Crystal; Space group; System; experiment; Theory; Remark; Result
tetragonal CrNaSe; P4/nmm, #129; -; -; DFT-r2SCAN; -; "highest magnetic moment on any atom 3.74 μ_B; spontaneous magnetization 0.00 T; E(lowest non-FM order) − E(FM) -534 meV per magnetic atom"
triclinic Ni8Cs9O17; P-1, #2; -; -; DFT-r2SCAN; the magnetic order is undecided; net magnetic moment μ 0.24 Bohr magnetons per atom
monoclinic ScCsSe2; C2/c, #15; -; -; r²SCAN+rVV10; -; "density 3.73 g/cm^3; energy above the convex hull of competing phases 141 meV/atom; crystal binding energy relative to isolated atoms 4.33 eV per atom"
cubic Th3P4; I-43d, #220; -; density 8.506 g/cm³ (X-ray); DFT-r2SCAN; -; "density 8.35 g/cm^3; energy above the convex hull of competing phases -97 meV/atom; crystal binding energy relative to isolated atoms 6.11 eV per atom"
monoclinic BeCs2As2; C2/c, #15; -; -; HSEsol; -; heat of formation -0.42 eV per atom
rhombohedral Mn3CaO6; R3, #146; -; Mn3CaO6 (P21/c): volume 10.85 Å³/atom (diffraction); DFT-r2SCAN; -; mean atomic volume 10.7 Å3/atom
tetragonal Bi2Mn2Ba; I4/mmm, #139; transition: Néel; highest magnon energy 55 meV (at 4 K, by inelastic neutron scattering, on coaligned single crystals); r²SCAN+rVV10 fit to orders; -; "mean-field T_N from exchange constants fitted to magnetic orderings 843 K; Curie-Weiss temperature from energy mapping -1319 K; magnon band width W_mag (fit to spin configurations) 94 meV; spin-wave velocity v_sw from exchange constants fitted to different magnetic orders 31.0 km/s"
tetragonal In2Au4Sm; I4/mmm, #139; -; -; DFT-r2SCAN; -; mean atomic volume 20.5 Å3/atom
tetragonal TaKF6; P42/mcm, #132; -; -; r²SCAN+rVV10; -; mean atomic volume 16.2 Å3/atom
NiMnFeO4; Imma; -; -; r²SCAN+rVV10; -; theoretical energy band gap 0.00 eV
tetragonal Gd2O2Se; I4/mmm, #139; -; Gd2O2Se (P-3m1): volume 17.81 Å³/atom (diffraction); DFT-r2SCAN; -; mean atomic volume 18.2 Å3/atom
Sc2O2S; P63/mmc; -; -; DFT-r2SCAN; -; "density 3.77 g/cm^3; energy above the convex hull of competing phases -35 meV/atom"
triclinic Hf7O8N4; P1, #1; compare: mixture; -; RPBE against the same mixture; -; ΔE_RPBE vs. competing-phase mixture 36 meV/atom
orthorhombic Mn3K2S4; Ibam, #72; -; Mn3K2S4 (orthorhombic): density 2.85 g/cm³ (single crystal, pycnometry); DFT-r2SCAN; -; "density 2.93 g/cm^3; energy above the convex hull of competing phases -48 meV/atom; crystal binding energy relative to isolated atoms 3.88 eV per atom"
rhombohedral Mg3Na2Cl8; R-3m, #166; -; -; DFT-HSE06; -; theoretical minimum direct band gap 6.64 eV
rhombohedral BaNi2P2O8; R-3, #148; -; -; r²SCAN+U; -; heat of formation -2.45 eV per atom
tetragonal MgP2O6; I4122, #98; -; -; DFT-PBE; -; mean atomic volume 29.0 Å3/atom
tetragonal SnCaNa2S4; I-42m, #121; -; -; DFT-r2SCAN; -; mean atomic volume 22.4 Å3/atom
monoclinic Fe4DyLa3O12; Pm, #6; -; -; r²SCAN linear response; -; "width of the magnon spectrum calculated by linear response 102 meV; Curie-Weiss temperature from linear response -812 K; spin-wave velocity (linear response) 35.6 km/s"
monoclinic Ta2ScMgN5; Cm, #8; -; -; r²SCAN+rVV10; -; heat of formation -1.51 eV per atom
P2O5; C2; -; P4O10 (phase not stated): formation enthalpy -713.2 kcal/mol (298 K, relative to white phosphorus); r²SCAN+rVV10; -; heat of formation -2.12 eV per atom
Ba2NiSnO6; Fm-3m; -; -; PBE+U; -; heat of formation -2.01 eV per atom
tetragonal BiK4Br; I41/amd, #141; -; -; r²SCAN+rVV10; -; heat of formation -0.92 eV per atom
monoclinic AgTl3Te2; P21/m, #11; -; -; r²SCAN+rVV10; -; net magnetic moment μ 0.00 Bohr magnetons per atom
triclinic LiKS2O7; P1, #1; -; -; DFT-r2SCAN; -; heat of formation -1.77 eV per atom
monoclinic SnAgF8; P2/c, #13; -; -; DFT-r2SCAN; -; mean atomic volume 13.9 Å3/atom
ZrCo2Be2; I4/mmm; -; -; DFT-r2SCAN; -; heat of formation -0.18 eV per atom
NiTi3S6; R-3; -; -; DFT-PBE; -; "G-modulus 47 GPa; Young's modulus 115 GPa"
orthorhombic AuCl; Ibam, #72; -; -; r²SCAN+rVV10; -; mean atomic volume 24.4 Å3/atom
triclinic Hg3Li2S4; P-1, #2; -; -; PBEsol, on the structure from r²SCAN+rVV10; -; ε_∞ (PBEsol) 6.88
monoclinic ThCu2BaTe4; C2/m, #12; element: Cu; -; PBEsol, harmonic; -; "lowest zone-centre optic phonon wavenumber calculated with PBEsol (negative when imaginary) 33 cm-1; highest Γ-point phonon frequency without LO-TO splitting (PBEsol) 167 cm-1; lowest cell-doubling zone-boundary phonon frequency from PBEsol (imaginary frequencies given as negative) 12 cm-1; most negative phonon frequency (PBEsol, 0 if no imaginary modes) 0 cm-1; maximum phonon frequency (PBEsol) 174 cm-1; average phonon frequency (PBEsol) 99 cm-1"
tetragonal CoB; I41/amd, #141; -; -; DFT-r2SCAN; -; heat of formation -0.25 eV per atom